According to G0W0 and the Bethe-Salpeter equation, for the lowest exciton, which may be dark or indirect, Rb2TeI6 (Fm-3m) (on the r2SCAN+rVV10 structure) (remark: estimated for the indirect exciton, with the direct one at 2.44 eV) has a computed optical bandgap (Eg^opt) of 1.90 eV. In experiments on Rb2TeI6 (P4/mnc), the optical gap is 1.46 eV (300 K, diffuse reflectance).